According to PBEsol, ThO2 (Fm-3m, no. 225) ((001)-plane biaxial strain: -1%) (remark: without LO-TO splitting) has a top zone-centre optical mode of 467 cm⁻¹. In the lab, unstrained ThO2 (Fm-3m) shows a highest zone-centre phonon of 465.7 cm⁻¹ (Raman).
According to MACE-MPA-0 (machine-learned potential), CuPt-ordered InGaSb2 (R3m) (at 2 GPa) (remark: without LO-TO splitting) has a top zone-centre optical mode of 205 cm⁻¹.